First-principles data

Compound; Space group; System; Theory; Remark; Result; experiment
Na2Ni2Ge2O7; Ama2; -; DFT (r2SCAN); -; net moment 0.31 μB/atom; -
Fe3NiP4; Pm; -; revTPSS; -; density of states within about 0.2 eV of the Fermi level 0.336 states/eV per atom; -
TaP; #194; at 2.5 GPa; DFT-PBEsol; without LO-TO splitting; top optical phonon 438 cm-1; TaP (non-centrosymmetric body-centred tetragonal (NbAs type), I41md) at ambient pressure: highest zone-centre phonon 410.9 cm⁻¹ (single crystal, 300 K, polarized micro-Raman)
AgAl; #187; -; PET-MAD-S 1.6 (machine-learned potential); -; lowest optical phonon at the zone centre (negative if imaginary) 116.5 cm⁻¹; -